Simulation summary

| crystal | symmetry | system | experiment | functional | remark | result |
|---|---|---|---|---|---|---|
| BaAlGaB2O7 | R3 | - | - | r²SCAN | - | theoretical density 3.338 g/cm^3; mean nearest-neighbor separation 1.564 Å; lattice parameter a 5.033 Å; unit-cell edge length c 25.01 Å; mean Ga–neighbor distance (4 nearest neighbors) 1.830 Å; mean Al–neighbor distance (4 nearest neighbors) 1.742 Å |
| SiO2 | C2221 | +1.5% uniaxial strain along [001] | unstrained SiO2 (C2221): volume = 15.08 Å³/atom (diffraction) | PET-MAD-S 1.6 (machine-learned potential) | - | mean atomic volume 15.1 A^3/atom |
| HfTaAl2 | P4/mmm | - | - | OFR2 | - | mean atomic volume 17.3 A^3/atom |
| Ag3TeSe3Br | R3m | - | - | TASK | - | hole conductivity effective mass (directional harmonic mean) 0.863 m_e |
| NaBaSF | P4/nmm | - | - | PBEsol | - | mean atomic volume 21.9 A^3/atom |
| YLaRu2Sn2 | P4mm | in the CaLaRu2Sn2 lattice | - | mBEEF | - | DOS near EF (about ±0.2 eV) 0.647 states/eV per atom |
| CdCl2-type magnesium chloride | - | +5.4% [1-100]/[11-20] shear strain | unstrained MgCl2 (R-3m): band gap = 9.2 eV | r2SCAN+D4 | - | computed lowest direct band-gap energy E_dir 6.418 eV |
| cesium sodium iron chloride double perovskite | - | +1.5% [001]/[110] shear strain | - | LDA | - | net magnetic moment μ 0.50 Bohr magnetons per atom |
| BaPtZn2Si | I4mm | - | - | r²SCAN | - | DOS near EF (about ±0.2 eV) 0.385 states/eV per atom |
| Ti2WCu | Fm-3m | - | - | PBEsol | without LO-TO splitting | top zone-centre optical mode 270 cm⁻¹ |
| NaBiHf2O6 | Imm2 | - | - | MS2 | doubtful: it includes the strain energy of another functional's geometry | formation energy -2.80 eV per atom |
| CdIn2GeAs4 | I-42m | - | - | PET-OMat-S+D3(BJ) (machine-learned potential) | - | mean atomic volume 27.0 A^3/atom |
| fergusonite lutetium niobate | C2/c | - | - | MACE-MPA-0 (machine-learned potential) | - | formation energy -3.30 eV per atom |
| CaRh2C2 | Fddd | - | - | r²SCAN | - | formation energy -0.03 eV per atom |
| BeZn5O6 | P31m | - | - | PBEsol | - | me* 0.22 m_e |
| MnMoN2 | P63/mmc | - | - | r²SCAN | not the ground state | net magnetic moment μ 1.25 Bohr magnetons per atom |